## AuCoF6 [P-1], sheet, 3 layers
LDA results
remark: doubtful
largest spin moment on one atom: 2.903 μB

## MgVO2 [#141]
BLYP results
largest spin moment on one atom: 2.340 μB

## CsCrSe2 [R-3m], (11-20) surface, 9.6 Å film
r2SCAN+rVV10 results
largest spin moment on one atom: 3.202 μB

## tetragonal strontium iron rhenium oxide, (100)-oriented surface, 5.5 Å thin film
HSE06 results
largest spin moment on one atom: 3.306 μB

## Sr2FeAlO6 [#123], germanium substitutional on aluminum, substituted fraction x = 1/4
r²SCAN results
largest spin moment on one atom: 2.901 μB

## NdO2 [C2/m], (010) surface, 6.0 Å film
r²SCAN results
largest spin moment on one atom: 2.721 μB

## In4Al3P7 [#160], neutral indium-site vacancy (site 4 of 4), 42-atom host supercell
LDA results
largest spin moment on one atom: 0.669 μB

## SrHOBr [#186], chlorine substitutional on oxygen, substituted fraction x = 1/8
r²SCAN results
remark: doubtful: differences from other cells or methods may come from unequal k-meshes, smearings or other settings
largest spin moment on one atom: 0.717 μB

## ZrFeCo4 [#216]
r²SCAN results
largest spin moment on one atom: 3.106 μB

## GaAl2BAs4 [#160], neutral aluminum-site vacancy (site 1 of 2), 32-atom host supercell
PBEsol+SOC results
largest spin moment on one atom: 0.268 μB
largest orbital moment on one atom, in size: 0.003 μB

## VSn3SSe7 [#8]
HSE03 results
largest spin moment on one atom: 1.472 μB

## Cs2CdNiF6 [#225]
PBEsol results
remark: not the ground state
largest spin moment on one atom: 1.670 μB

## Cs2Mn3Se4 [#72]
optB86b-vdW results
remark: not the ground state
largest spin moment on one atom: 4.285 μB

## Mg2MnSe3 [#44], (100)-oriented surface, 6.3 Å thin film
LDA results
remark: not the ground state
largest spin moment on one atom: 4.613 μB

## Ba2NiF6, (0001) film, about 9 Å thick (on the ordered crystal's own axes), with Ca for the outermost Ba
PBEsol results
largest spin moment on one atom: 1.657 μB

## beta-RbCrCl3, (100)-oriented surface, 12.0 Å thin film
LDA results
remark: not the ground state
largest spin moment on one atom: 3.688 μB

## Na15PbLi16S16 [I4mm]
HLE17 results
largest spin moment on one atom: 0.321 μB

## UCuPO [P4/nmm]
HISS results
largest spin moment on one atom: 1.709 μB
measured: ordered moment = 2.42 μB (for U, 2 K, neutron powder diffraction)

## Rb2Mn3S4 [Ibam]
r²SCAN results
remark: not the ground state
largest spin moment on one atom: 4.408 μB

## VBr2 [P-3m1]
LDA results
remark: not the ground state
largest spin moment on one atom: 2.617 μB

## Sr3NiIrO6 [R-3c]
r²SCAN results
largest spin moment on one atom: 1.655 μB
measured: ordered moment = 1.5 μB (rhombohedral chain structure (K4CdCl6-type), for Ni, 2 K, neutron powder diffraction)

## SrCuO6I [#149]
MGGAC results
largest spin moment on one atom: 1.036 μB

## RbMg4Sb3 [#166], neutral antimony-site vacancy (8-fold site), 32-atom host supercell
r2SCAN+D3(BJ)-ATM results
largest spin moment on one atom: 0.058 μB

## SrRuNiO6 [#149]
HSE06 results
largest spin moment on one atom: 1.280 μB

## MgSnFeF6 [#5]
HSE06 results
largest spin moment on one atom: 3.565 μB

## dicesium uranium hexabromide [#225]
PBEsol+U results
largest spin moment on one atom: 2.118 μB

## TiMnCoGe [#216], (110)-oriented surface, 4.1 Å thin film
optPBE-vdW results
remark: doubtful
largest spin moment on one atom: 2.075 μB

## MoSn2O6 [P42/mnm]
N12 results
remark: doubtful: the moment doesn't fit the electron count, so bands are partly filled on this k-mesh
largest spin moment on one atom: 1.351 μB

## Mg2CrCo3S8 [#166]
r²SCAN results
remark: not the ground state
largest spin moment on one atom: 2.815 μB

## MgMnTe2 [#115]
PBEsol results
remark: not the ground state
largest spin moment on one atom: 4.248 μB
magnetocrystalline anisotropy (positive for an easy axis): 0.071 meV/atom
magnetocrystalline anisotropy per volume (positive for an easy axis): 0.355 MJ/m³
orbital moment of the most magnetic element: 0.029 μB

## PdCrO4 [I41md], (110) surface, 4.5 Å film
MGGAC results
largest spin moment on one atom: 0.000 μB

## zinc metagermanate ilmenite, chromium substitutional on zinc, substituted fraction x = 1/8
r2SCAN+rVV10 results
largest spin moment on one atom: 3.222 μB